First-principles data

MgPd2Ag2 (C2/m) / DFT (r2SCAN) / V/N: 16.2 A^3/atom
Sn$_{2}$CuBa (Cmcm) / DFT (r2SCAN) / V/N: 27.4 A^3/atom
In$_{4}$Ba$_{3}$Ge$_{2}$ (C2/m) / DFT (r2SCAN) / V/N: 33.0 A^3/atom
AuAgBa$_{4}$O (Cmcm) / DFT (r2SCAN) / V/N: 35.0 A^3/atom
Ag$_{5}$Mg$_{4}$ (Immm) / DFT (r2SCAN) / V/N: 18.1 A^3/atom
Rb2(C6HO4Cl2)2(C6H2O4Cl2)·6H2O (P-1) / r2SCAN+rVV10 / V/N: 11.3 A^3/atom
titanite-type CaSi2O5 (C2/c) / DFT (r2SCAN) / V/N: 10.0 A^3/atom; vs measured: volume 10.00 Å³/atom (diffraction)
Sr2Ir4AlGe3 (P-4m2) / DFT (r2SCAN) / V/N: 18.7 A^3/atom
PbAg$_{3}$Br$_{2}$F$_{6}$ (C2/m) / DFT (r2SCAN) / V/N: 18.5 A^3/atom
NbHfGe$_{2}$Sb$_{2}$ (P4mm) / DFT (r2SCAN) / V/N: 19.9 A^3/atom
AlCu$_{2}$Sr (P6$_{3}$/mmc) / DFT (r2SCAN) / V/N: 21.1 A^3/atom
Rb2U3O8(TeO3)2 (P-1) / DFT (r2SCAN) / V/N: 18.1 A^3/atom; vs measured: volume 17.52 Å³/atom (diffraction)
ordered MgIn$_{1.5}$Ga$_{0.5}$ (Pmm2) / DFT (r2SCAN) / V/N: 23.0 A^3/atom
Fe2PtAu (Pmmm) / DFT (r2SCAN) / V/N: 14.5 A^3/atom
C$_{10}$H$_{18}$N$_{2}$S$_{2}$ (C2/c) / r2SCAN+rVV10 / V/N: 9.2 A^3/atom
K$_{2}$GeSeS$_{2}$ (P$\bar{1}$) / r2SCAN+rVV10 / V/N: 28.6 A^3/atom